First-principles data

1. rhombohedral SrMgSe₂ (R3̄m, No. 166), -1.5% (0001) biaxial strain: DFT-PBEsol a 4.063 Å, lattice parameter c 20.39 Å, crystallographic density D_x 4.611 g/cm3, average nearest-neighbor distance ⟨d_NN⟩ 2.837 Å, minimum distance from Mg to its nearest neighbors 2.771 Å, longest Mg–X distance (X = first-shell neighbor) 2.771 Å
2. trigonal GeSn₂S₃Se₃ (P3m1, No. 156): PBE+D3(BJ) crystallographic density D_x 5.174 g/cm3, average nearest-neighbor distance ⟨d_NN⟩ 2.592 Å, a 3.677 Å, lattice parameter c 17.63 Å, average Ge-site bond length (6 nearest neighbors) 2.548 Å
3. cubic potassium niobate, -2.25% (110) biaxial strain: DFT-r2SCAN calculated minimum vertical band gap 2.481 eV
4. tetragonal ordered Ga₀.₂₅Al₀.₇₅Sb (P4̄m2, No. 115), under 4 GPa pressure: DFT (LDA) electron effective mass 0.30 m_e
5. kesterite-type CZTSe: DFT-PBEsol atomic volume 22.7 Å³/atom [observed: Cu2ZnSnSe4 (I-42m): volume 22.93 Å³/atom (diffraction)]
6. NbO2, sheet, +0.5% biaxial strain in its plane: PET-OMAD-S (machine-learned potential) strain energy per atom 0.999 meV/atom, average in-plane stress (tensile positive) 1.277 N/m
7. W2Se3S (Cm), -3% biaxial strain in the (100) plane: GW (G0W0@PBE) calculated minimum vertical band gap 1.505 eV
8. monoclinic SrTaZn₄Sb₄ (P2/m, No. 10): MACE-MPA-0 (machine-learned potential) incompressibility 62 GPa
9. tetragonal ordered Ge₀.₅Si₀.₅O₂ (I4̄, No. 82), +1.5% (001) biaxial strain: DFT-PBE (remark: without LO-TO splitting) ω_max(Γ) 986 1/cm
10. monoclinic SnGeSi₄O₁₂ (C2, No. 5): DFT-PBEsol (remark: doubtful) m_h* (harmonic average over directions) 3.735 m_e
11. trigonal ordered Mg₀.₅Cd₀.₅Se (P3m1, No. 156): PBE+SOC m_h* (harmonic average over directions) 0.350 m_e
12. rock-salt PbSe (Fm-3m): PET-OMAD-S (machine-learned potential) incompressibility 48 GPa [observed: bulk modulus 54.1 GPa]
13. Pb3ZrHf2O9 (Pmm2): DFT-r2SCAN crystallographic density D_x 9.329 g/cm3, average nearest-neighbor distance ⟨d_NN⟩ 2.135 Å, a 4.124 Å, b 12.38 Å, lattice parameter c 4.233 Å, average Hf-site bond length (5 nearest neighbors) 2.059 Å
14. monoclinic ordered In₀.₅Al₁.₅O₃ (Pm, No. 6): DFT-PBEsol (remark: doubtful: it includes the strain energy of another functional's geometry) enthalpy of formation -2.49 eV atom⁻¹
15. GeSc₂Se₂Te₂, two-dimensional structure: DFT-PBEsol (remark: doubtful) WF 5.58 eV
16. Ga3Al2InSb6 (Cm), +1.6% uniaxial strain along [100]: DFT-PBEsol a 6.317 Å, b 16.67 Å, lattice parameter c 6.272 Å, crystallographic density D_x 6.510 g/cm3, average nearest-neighbor distance ⟨d_NN⟩ 2.836 Å, minimum distance from In to its nearest neighbors 2.993 Å